Calculated properties

Crystal  Symmetry  System  Method  Remark  Volume [Å³ per atom]  experiment
Ge2SbGaTe5  No. 156  +1.6% (0001) biaxial strain  DFT (LDA)  -  26.7  -
InSbTe3  No. 38  -  DFT (LDA)  -  31.6  -
Sb4GaVO10  No. 8  -  PET-MAD-S 1.6 (machine-learned potential)  -  14.7  -
YGaSn  P-62m  -  DFT-PBEsol  -  22.6  -
ZrNi6Si6  No. 191  -  MACE-MPA-0 (machine-learned potential)  -  12.2  -
ScInN2  No. 166  -  TPSS  -  12.2  -
Ti3C2Si MAX phase  -  -1.6% (0001) biaxial strain  CHGNet 0.3.0 (machine-learned potential)  -  11.9  unstrained Ti3C2Si (P63/mmc): volume = 11.96 Å³/atom (diffraction)
HfTiCr2N4  No. 10  -  SevenNet-l3i5 (machine-learned potential)  -  9.5  -
TiNbN2  P4/mmm  -1.6% uniaxial strain along [001]  MACE-MPA-0 (machine-learned potential)  -  10.2  -
Ga3AsSb2  No. 156  uniaxial strain ∥ [1-100]: +2.4%  DFT (LDA)  -  26.3  -
Tl3Pb  No. 194  -  DFT-PBE  -  31.6  -
CdAg  Pm-3m  -  DFT-PBE  doubtful  19.5  volume = 18.46 Å³/atom (diffraction)
body-centered cubic ruthenium metal  -  -  PET-OMat-S (machine-learned potential)  -  14.3  Ru (P63/mmc): volume = 13.55 Å³/atom (diffraction)
ZrSiC2  No. 160  uniaxial strain ∥ [0001]: +2.25%  PET-MAD-S 1.6+D3(BJ) (machine-learned potential)  -  13.4  -
Sr2ZrTiO6  P4/mcc  -  DFT-PBE  -  13.4  -
SnSi3  No. 160  -  DFT (LDA)  -  22.8  -